Simulation summary

ordered Hf<sub>0.5</sub>Zr<sub>0.5</sub>MoO<sub>4</sub> (C222) by MACE-MPA-0 (machine-learned potential) (remark: without LO-TO splitting) => highest Γ-point phonon frequency 711 cm⁻¹
h-ScN (P63/mmc) by revPBE (remark: without LO-TO splitting) => highest Γ-point phonon frequency 493 cm⁻¹; vs measured: ScN (Fm-3m): highest zone-centre phonon 340.7 cm⁻¹ (film, spectroscopic ellipsometry)
ordered Hg<sub>0.5</sub>Zn<sub>0.5</sub> (P-6m2) by PBE (remark: without LO-TO splitting) => highest Γ-point phonon frequency 151 cm⁻¹
CoAgCu4 (R-3m) by MACE-MPA-0 (machine-learned potential) (remark: doubtful: it relaxed to a cell whose proportions differ from the given one's by over 8%; without LO-TO splitting) => highest Γ-point phonon frequency 232 cm⁻¹
PtPd<sub>2</sub>GaAl<sub>2</sub> (Cmmm) by PET-OMat-S (machine-learned potential) (remark: without LO-TO splitting) => highest Γ-point phonon frequency 288 cm⁻¹
BeO (P42/mnm) by PBEsol (remark: without LO-TO splitting) => highest Γ-point phonon frequency 967 cm⁻¹; vs measured: BeO (bromellite, P63mc): highest zone-centre phonon 1097 cm⁻¹ (Raman)
Hf<sub>3</sub>GeO<sub>8</sub> (P-4m2) by PBEsol (remark: without LO-TO splitting) => highest Γ-point phonon frequency 724 cm⁻¹
ordered Ga<sub>0.6</sub>In<sub>0.4</sub>P (R3m) by GFN1-xTB (tight binding) (remark: without LO-TO splitting) => highest Γ-point phonon frequency 372 cm⁻¹